Calculated properties

As measured, NdCrO3 (Pnma) has an optical gap of 3.1 eV (at room temperature, from a Tauc plot of absorption, on a polycrystal). r2SCAN gives orthorhombic NdCrO3 (space group Pnma, #62) (remark: 4f levels left out) a calculated direct gap Eg^dir of 2.53 eV. When MnO2 (phase not stated) is measured, the bulk modulus is 340 GPa (polycrystal, adiabatic, Birch-Murnaghan fit, initial density 4.31 g/cm3, shock-wave Hugoniot). PET-OMat, Reuss's bound at 300 K (on a structure that the potential relaxed and DFT didn't) gives monoclinic MnO2 (space group P2/m, #10) a bulk modulus in the Reuss approximation at 300 K computed with a machine-learned force field of 74 GPa.